compound, space group, system, expt., method, remark, highest optical phonon frequency at Γ [cm^-1]
AgI, F-43m, zinc-blende starting geometry, "AgI (P63mc): highest zone-centre phonon 112 cm⁻¹ (nanostructure, Raman scattering)", PBEsol, without LO-TO splitting, 107
La3Co2, R-3, -, -, PET-OMat-S (machine-learned potential), without LO-TO splitting, 136
CoRu2Cu, P-6m2, -, -, PET-OMat-S (machine-learned potential), without LO-TO splitting, 280
PbZnTe2, R-3m, -, -, PBEsol, without LO-TO splitting, 118
InGaSe2, -, sheet, -, PET-MAD-S 1.6+D3(BJ) (machine-learned potential), without LO-TO splitting, 271
Zn4NSbBr2, I-4m2, -, -, PET-OMAD-S (machine-learned potential), without LO-TO splitting, 650
CaCdPF, P4/nmm, -, -, PBE, without LO-TO splitting, 311
K2Ge2Cl3Br3, P-4m2, -, -, PET-OMAD-S (machine-learned potential), without LO-TO splitting, 206
hexagonal-diamond Ge, -, under biaxial strain of -0.8% in the (10-10) plane, "unstrained Ge (4-layer polytype, P63/mmc): highest zone-centre phonon 299 cm⁻¹ (powder, Raman)", Tersoff (force field), without LO-TO splitting, 337
ZnSnO2, P4mm, -, -, MACE-MPA-0+D3(BJ) (machine-learned potential), without LO-TO splitting, 532
cubic Laves phase YAl2, -, -, -, PET-MAD-S 1.6 (machine-learned potential), without LO-TO splitting, 363
Pb2SnTiO6, Pmm2, -, -, PBE, without LO-TO splitting, 772
ordered Hg0.5Zn0.5Se, P63mc, -, -, PBEsol, without LO-TO splitting, 224
wurtzite LiBr, P63mc, -, "LiBr (Fm-3m): highest zone-centre phonon 171 cm⁻¹ (film, 295 K, far-infrared transmission minimum)", PBE, without LO-TO splitting, 323
zinc-blende Si0.5Ge0.5, -, under biaxial strain of -1% in the (001) plane, "Si0.5Ge0.5 (diamond-type random alloy, Fd-3m): highest zone-centre phonon 490 cm⁻¹ (film, 300 K, Raman scattering)", MACE-MPA-0 (machine-learned potential), without LO-TO splitting, 325
TaVMoO8, Cm, -, -, PET-OMat-S (machine-learned potential), without LO-TO splitting, 917
ZrCd2, P63/mmc, -, -, SevenNet-l3i5 (machine-learned potential), without LO-TO splitting, 223
cubic Rb2SiF6, -, "uniaxially strained by +1% along [001], zero transverse strain", "unstrained Rb2SiF6 (Fm-3m): highest zone-centre phonon 732 cm⁻¹ (powder, infrared absorption in Nujol mull)", r2SCAN, without LO-TO splitting, 726
LaLu2TiO6, P3m1, -, -, MACE-MPA-0 (machine-learned potential), without LO-TO splitting, 535
AlB2N2P, P-6m2, -, -, PET-OMat-S+D3(BJ) (machine-learned potential), without LO-TO splitting, 1245
antifluorite Li2Te, -, -, -, PBE, without LO-TO splitting, 293
La2FeAlO6, P4/mmm, -, -, SevenNet-0 (machine-learned potential), without LO-TO splitting, 646
SrNbPS6, P312, -, -, SevenNet-0 (machine-learned potential), without LO-TO splitting, 356
Cd2AsCl, P3m1, under biaxial strain of +2.4% in the (0001) plane, -, PBE, without LO-TO splitting, 191
Ge7Si, Amm2, +2.25% shear strain between [001] and [100], -, PBE, without LO-TO splitting, 370
B2 CaCd, -, -, -, PW91, without LO-TO splitting, 164
zinc-blende CdTe, -, "+3% biaxial strain parallel to (111), zero out-of-plane strain", unstrained CdTe (F-43m): highest zone-centre phonon 141 cm⁻¹ (Raman scattering), PBEsol, without LO-TO splitting, 131
ordered NiSe0.5S0.5, P-6m2, -, -, MACE-MPA-0 (machine-learned potential), without LO-TO splitting, 214
Al3BN2As2, Pmm2, -, -, SevenNet-0 (machine-learned potential), doubtful: it relaxed to a cell whose proportions differ from the given one's by over 8%; without LO-TO splitting, 779
GaSbP2, P-4m2, lattice fixed to that of GaAlP2, -, PBE+D3(BJ), without LO-TO splitting, 397
TiWSi2, Pmm2, -, -, LDA, without LO-TO splitting, 441
wurtzite AlN, -, +1.6% [0001] uniaxial strain, "AlN (F-43m): highest zone-centre phonon 646 cm⁻¹ (film, infrared spectroscopic ellipsometry)", r2SCAN, without LO-TO splitting, 733